| crystal | symmetry | case | functional | volume [Å³ per atom] | lab value |
|---|---|---|---|---|---|
| ordered CdSe0.5Te0.5 | P3m1 | - | PBE | 32.7 | - |
| TaWRh6 | P4/mmm | - | PET-OMat-S (machine-learned potential) | 14.6 | - |
| ordered GeS0.25Te0.75 | Pm | - | SevenNet-l3i5 (machine-learned potential) | 27.1 | - |
| As8Te9 | R-3m | - | LDA | 26.0 | - |
| LiFeMnO4 | Imma | - | PBE | 10.0 | - |
| LiCr2InF8 | I422 | biaxial ε∥ = -2.4%, (001) plane | CHGNet 0.3.0 (machine-learned potential) | 12.0 | - |
| TiNbCN | P4/mmm | - | PBEsol | 10.2 | - |
| RuCo2Si6 | P-3m1 | biaxial ε∥ = -1%, (11-20) plane | PBEsol | 13.1 | - |
| Ru2CoNiSi8 | Cm | [010] axis strained uniaxially by -2% | PBEsol | 13.5 | - |
| BiNbBr8 | C2/m | - | PBE+D3(BJ) | 32.2 | - |
| MgLa2BiO6 | R-3 | P = 4 GPa | r2SCAN | 13.7 | - |
| lead metastannate | P4mm | - | PET-OMat-S (machine-learned potential) | 14.3 | PbSnO3 (Fd-3m): volume = 15.39 Å³/atom (diffraction) |
| YScSi2O7 | C2 | biaxial ε∥ = -1%, (001) plane | CHGNet 0.3.0 (machine-learned potential) | 12.4 | - |
| Cd2ZnSSe2 | I-4m2 | - | SevenNet-l3i5 (machine-learned potential) | 26.5 | - |
| Cu3In2AlO6 | C2/m | biaxial ε∥ = +3%, (010) plane | PBEsol | 12.8 | - |
| ordered Cs0.5Rb0.5 | P4/mmm | biaxial ε∥ = -2.4%, (001) plane | SevenNet-l3i5 (machine-learned potential) | 103.7 | - |